Simulation summary

chalcopyrite CdGeP2 by Boltzmann equation in r2SCAN → fraction of the phonon thermal conductivity carried by interband tunneling at 300 K (r2SCAN BTE) 0.97 %, max/min LTC anisotropy at 300 K (DFT-r2SCAN + BTE) 1.00, worst-direction phonon thermal conductivity k_ph at 300 K (Boltzmann transport, r2SCAN) 13.97 W m-1 K-1, mean relative spectral width of the phonon modes at 300 K from Boltzmann transport theory at the r²SCAN level 0.68 %, r2SCAN direction-averaged lattice thermal conductivity κ_L at 300 K 14.0 W m-1 K-1; vs experiment: thermal conductivity = 11 W/(m K) (300 K)
AgAlHg2Te4 (space group #121) by Boltzmann equation in r2SCAN+rVV10 → fraction of the phonon thermal conductivity carried by interband tunneling at 300 K (r2SCAN BTE) 18.00 %, max/min LTC anisotropy at 300 K (DFT-r2SCAN + BTE) 1.35, worst-direction phonon thermal conductivity k_ph at 300 K (Boltzmann transport, r2SCAN) 0.44 W m-1 K-1, mean relative spectral width of the phonon modes at 300 K from Boltzmann transport theory at the r²SCAN level 7.60 %, r2SCAN BTE lattice thermal conductivity at 300 K, averaged over x, y and z 0.54 W m-1 K-1
Ga4Sb2SiTe (space group #121) by Boltzmann equation in r2SCAN+rVV10 → fraction of the phonon thermal conductivity carried by interband tunneling at 300 K (r2SCAN BTE) 0.53 %, κ_L,max/κ_L,min (r2SCAN+vdW, 300 K) 1.17, smallest principal value of the lattice thermal conductivity tensor at 300 K from r²SCAN with van der Waals interactions 11.93 W m-1 K-1, mean relative phonon linewidth at 300 K (dispersion-corrected r2SCAN) 0.6 %, r2SCAN BTE lattice thermal conductivity at 300 K, averaged over x, y and z 13.27 W m-1 K-1
AgIn3Sb2Te2 (space group #115) by Boltzmann equation in r2SCAN+rVV10 → fraction of the phonon thermal conductivity carried by interband tunneling at 300 K (r2SCAN BTE) 3.00 %, mean relative spectral width of the phonon modes at 300 K from Boltzmann transport theory at the r²SCAN level 2.70 %
Cd4STe3 (space group #25) by Boltzmann equation in r2SCAN+rVV10 → fraction of the phonon thermal conductivity carried by interband tunneling at 300 K (r2SCAN BTE) 2.65 %, max/min LTC anisotropy at 300 K (DFT-r2SCAN + BTE) 1.20, worst-direction phonon thermal conductivity k_ph at 300 K (Boltzmann transport, r2SCAN) 3.03 W m-1 K-1, mean relative spectral width of the phonon modes at 300 K from Boltzmann transport theory at the r²SCAN level 2.61 %, average lattice thermal conductivity at 300 K (r2SCAN+rVV10) 3.24 W m-1 K-1
O8S2ScV (space group #14) by Boltzmann equation in r2SCAN → fraction of the phonon thermal conductivity carried by interband tunneling at 300 K (r2SCAN BTE) 26.32 %, max/min LTC anisotropy at 300 K (DFT-r2SCAN + BTE) 1.52, worst-direction phonon thermal conductivity k_ph at 300 K (Boltzmann transport, r2SCAN) 1.46 W m-1 K-1, mean relative spectral width of the phonon modes at 300 K from Boltzmann transport theory at the r²SCAN level 2.82 %, r2SCAN BTE lattice thermal conductivity at 300 K, averaged over x, y and z 1.77 W m-1 K-1
O6Sn2Ti (space group #136) by Boltzmann equation in r2SCAN → fraction of the phonon thermal conductivity carried by interband tunneling at 300 K (r2SCAN BTE) 2.84 %, max/min LTC anisotropy at 300 K (DFT-r2SCAN + BTE) 1.20, worst-direction phonon thermal conductivity k_ph at 300 K (Boltzmann transport, r2SCAN) 17.64 W m-1 K-1, mean relative spectral width of the phonon modes at 300 K from Boltzmann transport theory at the r²SCAN level 1.43 %, r2SCAN BTE lattice thermal conductivity at 300 K, averaged over x, y and z 18.79 W m-1 K-1, mean phonon thermal conductivity κ_ph at 300 K and 20 nm grain size calculated with the r2SCAN functional 6.33 W m-1 K-1
Li2MgCdP2 (space group P-4m2) by Boltzmann equation in r2SCAN → fraction of the phonon thermal conductivity carried by interband tunneling at 300 K (r2SCAN BTE) 4.02 %, max/min LTC anisotropy at 300 K (DFT-r2SCAN + BTE) 1.25, worst-direction phonon thermal conductivity k_ph at 300 K (Boltzmann transport, r2SCAN) 3.23 W m-1 K-1, mean relative spectral width of the phonon modes at 300 K from Boltzmann transport theory at the r²SCAN level 2.15 %, r2SCAN direction-averaged lattice thermal conductivity κ_L at 300 K 3.77 W m-1 K-1
Cd4SSe3 (space group #31) by Boltzmann equation in r2SCAN+rVV10 → fraction of the phonon thermal conductivity carried by interband tunneling at 300 K (r2SCAN BTE) 3.00 %, max/min LTC anisotropy at 300 K (DFT-r2SCAN + BTE) 1.13, worst-direction phonon thermal conductivity k_ph at 300 K (Boltzmann transport, r2SCAN) 4.41 W m-1 K-1, mean relative spectral width of the phonon modes at 300 K from Boltzmann transport theory at the r²SCAN level 2.50 %, r2SCAN BTE lattice thermal conductivity at 300 K, averaged over x, y and z 4.67 W m-1 K-1
AlCuHg2S4 (space group #82) by Boltzmann equation in r2SCAN → fraction of the phonon thermal conductivity carried by interband tunneling at 300 K (r2SCAN BTE) 13.77 %, max/min LTC anisotropy at 300 K (DFT-r2SCAN + BTE) 1.02, worst-direction phonon thermal conductivity k_ph at 300 K (Boltzmann transport, r2SCAN) 0.85 W m-1 K-1, mean relative spectral width of the phonon modes at 300 K from Boltzmann transport theory at the r²SCAN level 4.69 %, r2SCAN BTE lattice thermal conductivity at 300 K, averaged over x, y and z 0.86 W m-1 K-1
S2TeZn3 (space group #9) by Boltzmann equation in r2SCAN → fraction of the phonon thermal conductivity carried by interband tunneling at 300 K (r2SCAN BTE) 1.25 %, r2SCAN anisotropy ratio (max/min) of the lattice thermal conductivity κ_L at 300 K 1.2, r2SCAN phonon thermal conductivity κ_ph in the direction of poorest heat conduction at 300 K 12.53 W m-1 K-1, r2SCAN average phonon linewidth-to-frequency ratio at 300 K 1.7 %, r2SCAN BTE lattice thermal conductivity at 300 K, averaged over x, y and z 13.65 W m-1 K-1
AgZnGaS3 (space group Cm) by Boltzmann equation in r2SCAN → fraction of the phonon thermal conductivity carried by interband tunneling at 300 K (r2SCAN BTE) 3.00 %, max/min LTC anisotropy at 300 K (DFT-r2SCAN + BTE) 1.44, worst-direction phonon thermal conductivity k_ph at 300 K (Boltzmann transport, r2SCAN) 2.58 W m-1 K-1, mean relative spectral width of the phonon modes at 300 K from Boltzmann transport theory at the r²SCAN level 2.80 %, r2SCAN direction-averaged lattice thermal conductivity κ_L at 300 K 3.15 W m-1 K-1
AgGaMg2S4 (space group #121) by Boltzmann equation in r2SCAN+rVV10 → fraction of the phonon thermal conductivity carried by interband tunneling at 300 K (r2SCAN BTE) 4.57 %, max/min LTC anisotropy at 300 K (DFT-r2SCAN + BTE) 1.23, worst-direction phonon thermal conductivity k_ph at 300 K (Boltzmann transport, r2SCAN) 2.96 W m-1 K-1, mean relative spectral width of the phonon modes at 300 K from Boltzmann transport theory at the r²SCAN level 1.95 %, r2SCAN BTE lattice thermal conductivity at 300 K, averaged over x, y and z 3.40 W m-1 K-1
tetradymite (Bi2Te2S) (space group R-3m) by Boltzmann equation in r2SCAN+rVV10 → fraction of the phonon thermal conductivity carried by interband tunneling at 300 K (r2SCAN BTE) 5.23 %, max/min LTC anisotropy at 300 K (DFT-r2SCAN + BTE) 3.48, worst-direction phonon thermal conductivity k_ph at 300 K (Boltzmann transport, r2SCAN) 0.78 W m-1 K-1, mean relative spectral width of the phonon modes at 300 K from Boltzmann transport theory at the r²SCAN level 2.85 %, r2SCAN BTE lattice thermal conductivity at 300 K, averaged over x, y and z 2.08 W m-1 K-1
MgSe4Zn3 (space group #121) by Boltzmann equation in r2SCAN → fraction of the phonon thermal conductivity carried by interband tunneling at 300 K (r2SCAN BTE) 1.00 %, max/min LTC anisotropy at 300 K (DFT-r2SCAN + BTE) 1.00, worst-direction phonon thermal conductivity k_ph at 300 K (Boltzmann transport, r2SCAN) 12.88 W m-1 K-1, mean relative spectral width of the phonon modes at 300 K from Boltzmann transport theory at the r²SCAN level 0.90 %, r2SCAN BTE lattice thermal conductivity at 300 K, averaged over x, y and z 12.92 W m-1 K-1
K2MnSe2 (space group #72) by Boltzmann equation in r2SCAN+rVV10 → fraction of the phonon thermal conductivity carried by interband tunneling at 300 K (r2SCAN BTE) 9.26 %, mean relative spectral width of the phonon modes at 300 K from Boltzmann transport theory at the r²SCAN level 2.94 %
CGa3N3Si (space group #6) by Boltzmann equation in r2SCAN → fraction of the phonon thermal conductivity carried by interband tunneling at 300 K (r2SCAN BTE) 0.00 %, max/min LTC anisotropy at 300 K (DFT-r2SCAN + BTE) 1.26, r2SCAN phonon thermal conductivity κ_ph in the direction of poorest heat conduction at 300 K 121 W m-1 K-1, mean relative spectral width of the phonon modes at 300 K from Boltzmann transport theory at the r²SCAN level 0.30 %, r2SCAN BTE lattice thermal conductivity at 300 K, averaged over x, y and z 133.44 W m-1 K-1
tetragonal zircon BiO4V (space group #141) by Boltzmann equation in r2SCAN → fraction of the phonon thermal conductivity carried by interband tunneling at 300 K (r2SCAN BTE) 23.00 %, max/min LTC anisotropy at 300 K (DFT-r2SCAN + BTE) 1.56, worst-direction phonon thermal conductivity k_ph at 300 K (Boltzmann transport, r2SCAN) 1.60 W m-1 K-1, mean relative spectral width of the phonon modes at 300 K from Boltzmann transport theory at the r²SCAN level 6.50 %, r2SCAN direction-averaged lattice thermal conductivity κ_L at 300 K 1.9 W m-1 K-1; vs experiment: BiO4V (C2/c): thermal conductivity = 1.74 W/(m K) (polycrystal, 96% dense, 295 K, laser flash diffusivity with DSC heat capacity)
Al4As4SeZn (space group #160) by Boltzmann equation in r2SCAN → fraction of the phonon thermal conductivity carried by interband tunneling at 300 K (r2SCAN BTE) 0.43 %, max/min LTC anisotropy at 300 K (DFT-r2SCAN + BTE) 1.87, worst-direction phonon thermal conductivity k_ph at 300 K (Boltzmann transport, r2SCAN) 14.81 W m-1 K-1, mean relative spectral width of the phonon modes at 300 K from Boltzmann transport theory at the r²SCAN level 0.51 %, r2SCAN direction-averaged lattice thermal conductivity κ_L at 300 K 23.4 W m-1 K-1
chalcopyrite AgGaSe2 (space group #122) by Boltzmann equation in r2SCAN → fraction of the phonon thermal conductivity carried by interband tunneling at 300 K (r2SCAN BTE) 15.43 %, max/min LTC anisotropy at 300 K (DFT-r2SCAN + BTE) 1.13, worst-direction phonon thermal conductivity k_ph at 300 K (Boltzmann transport, r2SCAN) 0.74 W m-1 K-1, mean relative spectral width of the phonon modes at 300 K from Boltzmann transport theory at the r²SCAN level 5.08 %, r2SCAN BTE lattice thermal conductivity at 300 K, averaged over x, y and z 0.80 W m-1 K-1; vs experiment: thermal conductivity = 1.1 W/(m K) (295 K, earlier value)
Bi2CaO6 (space group #162) by Boltzmann equation in r2SCAN → fraction of the phonon thermal conductivity carried by interband tunneling at 300 K (r2SCAN BTE) 3.04 %, max/min LTC anisotropy at 300 K (DFT-r2SCAN + BTE) 2.21, worst-direction phonon thermal conductivity k_ph at 300 K (Boltzmann transport, r2SCAN) 3.73 W m-1 K-1, mean relative spectral width of the phonon modes at 300 K from Boltzmann transport theory at the r²SCAN level 1.51 %, r2SCAN direction-averaged lattice thermal conductivity κ_L at 300 K 6.72 W m-1 K-1
Rb2Te3Zr (space group #14) by Boltzmann equation in r2SCAN+rVV10 → fraction of the phonon thermal conductivity carried by interband tunneling at 300 K (r2SCAN BTE) 34.96 %, max/min LTC anisotropy at 300 K (DFT-r2SCAN + BTE) 2.52, worst-direction phonon thermal conductivity k_ph at 300 K (Boltzmann transport, r2SCAN) 0.24 W m-1 K-1, mean relative spectral width of the phonon modes at 300 K from Boltzmann transport theory at the r²SCAN level 6.27 %, r2SCAN BTE lattice thermal conductivity at 300 K, averaged over x, y and z 0.38 W m-1 K-1, r²SCAN+rVV10 κ_l,avg at T = 300 K and grain size d = 20 nm 0.322 W m-1 K-1
CdTe2Zn (space group #122) by Boltzmann equation in r2SCAN+rVV10 → fraction of the phonon thermal conductivity carried by interband tunneling at 300 K (r2SCAN BTE) 2.00 %, κ_L,max/κ_L,min (r2SCAN+vdW, 300 K) 1.09, smallest principal value of the lattice thermal conductivity tensor at 300 K from r²SCAN with van der Waals interactions 5.08 W m-1 K-1, mean relative phonon linewidth at 300 K (dispersion-corrected r2SCAN) 1.5 %, r2SCAN BTE lattice thermal conductivity at 300 K, averaged over x, y and z 5.38 W m-1 K-1; vs experiment: Cd0.5Zn0.5Te (alloy, F-43m): thermal conductivity = 2.473 W/(m K) (295 K, photopyroelectric diffusivity and effusivity)
alpha-SnS (space group Pnma) by Boltzmann equation in r2SCAN+rVV10 → fraction of the phonon thermal conductivity carried by interband tunneling at 300 K (r2SCAN BTE) 4.52 %, κ_L,max/κ_L,min (r2SCAN+vdW, 300 K) 2.94, worst-direction phonon thermal conductivity k_ph at 300 K (Boltzmann transport, r2SCAN) 1.43 W m-1 K-1, mean relative phonon linewidth at 300 K (dispersion-corrected r2SCAN) 2.2 %, r2SCAN BTE lattice thermal conductivity at 300 K, averaged over x, y and z 2.47 W m-1 K-1; vs experiment: thermal conductivity = 1.23 W/(m K) (polycrystal, 295 K, less the electrons' part, laser flash)